Computed values

h-YInO<sub>3</sub>(10-10)/B3 BeTe(100) junction, lattice match 2 by r²SCAN+rVV10 with HSE06 band edges => valence offset (film less substrate) -2.82 eV, conduction offset (film less substrate) -1.63 eV
magnesium zirconium oxide MgZr<sub>4</sub>O<sub>9</sub> (C2/m), (100) surface by r2SCAN meta-GGA => surface energy 1.04 J/m2
face-centered cubic Au(111) deposited on monoclinic Pd<sub>5</sub>B<sub>2</sub>(201) by r²SCAN+rVV10 => work of separation 2.71 J/m², shortest distance across 2.20 Å, contact potential 0.316 eV
hexagonal Pr(0001) deposited on Cu3Au-type VIr<sub>3</sub>(100) by r²SCAN+rVV10 => work of separation 4.12 J/m², shortest distance across 2.76 Å, contact potential -1.84 eV
Ta-Tc compound TaTc (Pm-3m) by r2SCAN meta-GGA => formation energy -0.58 eV/atom
α-Al(110) deposited on orthorhombic Sb<sub>2</sub>Se<sub>3</sub>(100), lattice match 2 by r²SCAN+rVV10 => shortest distance across 2.39 Å, interface dipole 0.0199 eV
2D heterostructure WSSe/PtSe<sub>2</sub> by r²SCAN+rVV10 => binding energy 16.2 meV/Å², spacing 3.52 Å, interface dipole -0.104 eV
rhombohedral Ga<sub>2</sub>O<sub>3</sub>(01-12)/orthorhombic Mg<sub>2</sub>SiO<sub>4</sub>(010) junction by r²SCAN+rVV10 with HSE06 band edges => valence offset (film less substrate) -0.375 eV, conduction offset (film less substrate) -2.52 eV
La<sub>8</sub>Ge<sub>5</sub>Te (I-4) by r2SCAN meta-GGA => shear modulus 27 GPa, Young's modulus 68 GPa
post-perovskite CaPtO<sub>3</sub>(010)/tetragonal MgF<sub>2</sub>(100) junction by r²SCAN+rVV10 with HSE06 band edges => valence offset (film less substrate) 5.70 eV, conduction offset (film less substrate) -0.826 eV
thorium copper arsenide ThCuAs<sub>2</sub> (P4/nmm) by r2SCAN meta-GGA => shear modulus 49 GPa, Young's modulus 127 GPa
hexagonal Co(0001) deposited on trigonal Li<sub>2</sub>CeN<sub>2</sub>(0001) by r²SCAN+rVV10 (remark: this method failed a lab check: work of separation) => work of separation 0.933 J/m²
beta-NaFeO2-type CdGeN<sub>2</sub> by r2SCAN meta-GGA => volume 13.1 Å³/atom
L12 ScGa3 (Pm-3m) by r2SCAN meta-GGA => computed band gap 0.00 eV [experiment: band gap 0 eV (a metal, no gap)]
body-centered cubic Na(110) deposited on monoclinic Nb<sub>2</sub>O<sub>5</sub>(100), lattice match 2 by r²SCAN+rVV10 (remark: this method failed a lab check: work of separation) => work of separation 1.30 J/m²
cubic CaSe(100) deposited on cubic CdSe(110) by r²SCAN+rVV10 => work of separation 0.603 J/m², shortest distance across 2.82 Å, interface dipole -1.43 eV
β-Mg<sub>2</sub>Si(110)/orthorhombic CaCl<sub>2</sub>(110) junction by r²SCAN+rVV10 with HSE06 band edges => valence offset (film less substrate) 4.47 eV, conduction offset (film less substrate) -2.04 eV
orthorhombic InS(010) deposited on cubic Ge(111) by r²SCAN+rVV10 => work of separation 1.29 J/m², shortest distance across 2.24 Å, interface dipole 1.37 eV
Ni2P (P-62m) by r2SCAN meta-GGA => volume 10.9 Å³/atom [experiment: volume 11.17 Å³/atom (diffraction)]
cubic Cs<sub>2</sub>TeCl<sub>6</sub>(111)/t-HfO<sub>2</sub>(101) junction by r²SCAN+rVV10 with HSE06 band edges => valence offset (film less substrate) 0.925 eV, conduction offset (film less substrate) -2.19 eV
Al<sub>0.1875</sub>Ga<sub>0.8125</sub>N/Al<sub>0.6875</sub>Ga<sub>0.3125</sub>N interface, coherently strained to (10−10)-oriented Al<sub>0.1875</sub>Ga<sub>0.8125</sub>N by HSE06+SOC (remark: this method failed a lab check: barrier for holes) => hole barrier from the first layer into the second 0.275 eV
BiScO<sub>3</sub>/KTaO<sub>3</sub> interface, coherently strained to (001)-oriented KTaO<sub>3</sub> by a dielectric-dependent hybrid+SOC (remark: this method failed a lab check: barrier for electrons) => electron barrier from the first layer into the second -0.587 eV
rhombohedral KLaTe<sub>2</sub>(0001) deposited on rhombohedral Al<sub>2</sub>O<sub>3</sub>(0001) by r²SCAN+rVV10 => work of separation 0.829 J/m², shortest distance across 2.45 Å, interface dipole -2.10 eV
I4/mmm Pr2O2Te(101) on P42/mnm SnO2(110) by r²SCAN+rVV10 with HSE06 band edges (remark: 4f levels left out) => valence offset (film less substrate) 3.41 eV, conduction offset (film less substrate) 2.81 eV
rhombohedral MgTiO<sub>3</sub>(01-12) deposited on cubic SiGe(110) by r²SCAN+rVV10 => work of separation 1.15 J/m², shortest distance across 1.67 Å, interface dipole -1.65 eV
rhombohedral BaTiO<sub>3</sub>(11-20) deposited on tetragonal GeO<sub>2</sub>(110) by r²SCAN+rVV10 => work of separation 0.725 J/m², shortest distance across 1.79 Å, interface dipole -1.75 eV
NiSi2 on Cd2SeTe(110) by r2SCAN meta-GGA => interface energy 1.02 J/m²
titanium tantalum carbide TiTaC<sub>2</sub> (P4/mmm) by r2SCAN meta-GGA => magnetic moment 0.00 μB/atom
cubic BaNbO<sub>3</sub>(111) deposited on hexagonal Ti(0001) by r²SCAN+rVV10 => work of separation 2.91 J/m², shortest distance across 2.07 Å, contact potential -0.626 eV
In(101)–YAlO<sub>3</sub>(100) interface by r²SCAN+rVV10 => spacing 2.39 Å
tetragonal Ti<sub>5</sub>Te<sub>4</sub>(110) deposited on tetragonal BaSe<sub>3</sub>(001) by r²SCAN+rVV10 with HSE06 band edges (remark: this method failed a lab check: a barrier's change between two metals on one substrate) => electron barrier 0.420 eV, hole barrier 1.44 eV
monoclinic Cu<sub>6</sub>Sn<sub>5</sub>(100) deposited on cubic YPt<sub>3</sub>(110) by r²SCAN+rVV10 => work of separation 3.41 J/m², shortest distance across 2.55 Å, contact potential -0.300 eV